Computed values

Compound & Space group & Method & Result & measured \\
\hline
thorium titanate & C2/c & r²SCAN & frequency of the highest optical mode at q = 0 neglecting LO–TO splitting 734 cm^-1; volume-normalised total infrared band strength in the range 770–1250 cm⁻¹ 0.00 km/mol per Å³ & ThTi2O6 (brannerite (monoclinic), C2/m): highest zone-centre phonon 765 cm⁻¹ (ceramic, Raman spectroscopy) \\
LaBe13 & Fm-3c & r²SCAN & frequency of the highest optical mode at q = 0 neglecting LO–TO splitting 674 cm^-1; wavenumber of the softest optical phonon 134 cm^-1; root mean square phonon frequency ω$_{rms}$ 478 cm^-1 & - \\
NaAgGa$_{6}$ intermetallic & P4/mmm & r²SCAN & frequency of the highest optical mode at q = 0 neglecting LO–TO splitting 233 cm^-1; wavenumber of the softest optical phonon 10 cm^-1; vibrational frequency of sodium moving in phase with its own copies 109.7 cm^-1 & - \\
NaNiB$_{3}$O$_{7}$ & Cmme & r²SCAN+U & frequency of the highest optical mode at q = 0 neglecting LO–TO splitting 1237 cm^-1; strongest IR peak intensity normalized to the sum of all IR intensities 19 %; integrated molar absorption coefficient of the strongest IR line 2487 km/mol per formula unit; summed intensity of all IR-active modes per unit volume 129.64 km/mol per Å³ & - \\
Ag2In2TeSe3 & C2 & r²SCAN+rVV10 & frequency of the highest optical mode at q = 0 neglecting LO–TO splitting 208 cm^-1; strongest IR peak intensity normalized to the sum of all IR intensities 19 %; integrated molar absorption coefficient of the strongest IR line 213 km/mol per formula unit; summed intensity of all IR-active modes per unit volume 4.93 km/mol per Å³ & - \\
magnesiochromite (magnesium chromite) & - & r²SCAN+U+rVV10 & frequency of the highest optical mode at q = 0 neglecting LO–TO splitting 687 cm^-1; strongest IR peak intensity normalized to the sum of all IR intensities 64 %; integrated molar absorption coefficient of the strongest IR line 2970 km/mol per formula unit; summed intensity of all IR-active modes per unit volume 63.90 km/mol per Å³; wavenumber of the most intense infrared absorption band 477 cm^-1 & highest zone-centre phonon 684 cm⁻¹ (single crystal, Raman) \\
CeCr(BO$_{3}$)$_{2}$ & R$\bar{3}$ & r²SCAN+U & frequency of the highest optical mode at q = 0 neglecting LO–TO splitting 1249 cm^-1; strongest IR peak intensity normalized to the sum of all IR intensities 62 %; integrated molar absorption coefficient of the strongest IR line 5990 km/mol per formula unit; summed intensity of all IR-active modes per unit volume 88.07 km/mol per Å³; wavenumber of the most intense infrared absorption band 1222 cm^-1 & - \\
Sm$_{2}$MgSe$_{4}$ (samarium magnesium selenide) & Fd$\bar{3}$m & r²SCAN & frequency of the highest optical mode at q = 0 neglecting LO–TO splitting 240 cm^-1; strongest IR peak intensity normalized to the sum of all IR intensities 49 %; integrated molar absorption coefficient of the strongest IR line 1103 km/mol per formula unit; summed intensity of all IR-active modes per unit volume 11.00 km/mol per Å³ & - \\
Sr2Pd3Sb4 & I4/mmm & r²SCAN & frequency of the highest optical mode at q = 0 neglecting LO–TO splitting 182 cm^-1 & - \\
Hf3BN2 & Immm & r²SCAN & frequency of the highest optical mode at q = 0 neglecting LO–TO splitting 676 cm^-1 & - \\
Y$_{4}$Ir$_{7}$Ge$_{6}$ (yttrium iridium germanide) & Im$\bar{3}$m & r²SCAN & frequency of the highest optical mode at q = 0 neglecting LO–TO splitting 251 cm^-1; wavenumber of the softest optical phonon 64 cm^-1; vibrational frequency of yttrium moving in phase with its own copies 163.6 cm^-1 & - \\
CaNiSn2 & Cmcm & r²SCAN & frequency of the highest optical mode at q = 0 neglecting LO–TO splitting 244 cm^-1; wavenumber of the softest optical phonon 39 cm^-1; root mean square phonon frequency ω$_{rms}$ 143.8 cm^-1 & - \\